tetragonal V3Cr in P4/mmm (constrained to the Ta3Cr lattice) was studied in optPBE-vdW (remark: doubtful), where its net magnetic moment μ equals 0.11 Bohr magnetons per atom.
rhombohedral PtPdCo3Ni in R3m was studied in PBEsol, where its net magnetic moment μ equals 1.11 Bohr magnetons per atom.
tetragonal VTiTaO6 in P4_2nm was studied in LC-ωPBE, where its net magnetic moment μ equals 0.22 Bohr magnetons per atom.
Within PBEsol, GdCuO2 in P63/mmc (-1% biaxial strain in the (0001) plane) is found to have a net magnetic moment μ of 1.75 Bohr magnetons per atom.
Within r2SCAN, monoclinic Rb4RuO4 in C2/m (under +1.12% shear between [100] and [010]) is found to have a net magnetic moment μ of 0.22 Bohr magnetons per atom.
triclinic Mn3HgTe4 in P1 (+3% uniaxial deformation along [010], cell otherwise fixed) was studied in r²SCAN+rVV10, where its net magnetic moment μ equals 0.00 Bohr magnetons per atom.
Within r²SCAN+rVV10, trigonal SrNi2F6 in P-31m is found to have a net magnetic moment μ of 0.44 Bohr magnetons per atom.
Sc2MnRu2Sn in P-3m1 was studied in HSE06, where its net magnetic moment μ equals 0.51 Bohr magnetons per atom.
monoclinic Fe2Pt3Co in C2/m was studied in N12, where its net magnetic moment μ equals 1.42 Bohr magnetons per atom.
Within r²SCAN+SOC, MnSe in I-4m2 is found to have a net magnetic moment μ of 0.00 Bohr magnetons per atom.
orthorhombic Eu2Bi3 in Immm was studied in LDA (VWN), where its net magnetic moment μ equals 2.73 Bohr magnetons per atom.
Within v2-sregTM, NiMo3Se8 in R-3 (remark: doubtful) is found to have a net magnetic moment μ of 0.33 Bohr magnetons per atom.
orthorhombic Fe5Co in Cmmm (constrained to the Fe5Ir lattice) was studied in PBEsol, where its net magnetic moment μ equals 2.37 Bohr magnetons per atom.
trigonal Sr2LaFeRu2O9 in P-3m1 was studied in HSE06, where its net magnetic moment μ equals 0.60 Bohr magnetons per atom.
triclinic MnGa2S3O in P1 was studied in PBEsol, where its net magnetic moment μ equals 0.71 Bohr magnetons per atom.
Within r2SCAN, orthorhombic Ti3TaO7 in C222_1 is found to have a net magnetic moment μ of 0.20 Bohr magnetons per atom.
V2Fe3Al in P4/mmm was studied in PBEsol+SOC, where its net magnetic moment μ equals 0.13 Bohr magnetons per atom.
Within LDA+SOC, tetragonal FeCo2PdN in P4/mmm (under +2.25% shear between [110] and [001]) is found to have a net magnetic moment μ of 1.16 Bohr magnetons per atom.
monoclinic NbV3Pd8 in C2/m (constrained to the Ta3NbPd8 lattice) was studied in PBEsol (remark: doubtful), where its net magnetic moment μ equals 0.05 Bohr magnetons per atom.
orthorhombic PtNO2F6 in Cmmm (under 1.5 GPa) was studied in r2SCAN, where its net magnetic moment μ equals 0.10 Bohr magnetons per atom.
orthorhombic MnFeB2 in Amm2 (+4.5% (001) biaxial strain) was studied in r2SCAN, where its net magnetic moment μ equals 1.15 Bohr magnetons per atom. In the lab, unstrained MnFeB2 (alloy, Pnma) shows a saturation moment per atom of 0.6816 μB (magnetometry).
Within r2SCAN, CrCo2 in Immm is found to have a net magnetic moment μ of 0.72 Bohr magnetons per atom.
Cd2MnS3 in P63mc (+3% biaxial strain in the (11-20) plane) was studied in PBE0 (remark: not the ground state), where its net magnetic moment μ equals 0.83 Bohr magnetons per atom.
monoclinic Sr2MnZnO2Te2 in Cm was studied in r²SCAN+rVV10, where its net magnetic moment μ equals 0.00 Bohr magnetons per atom.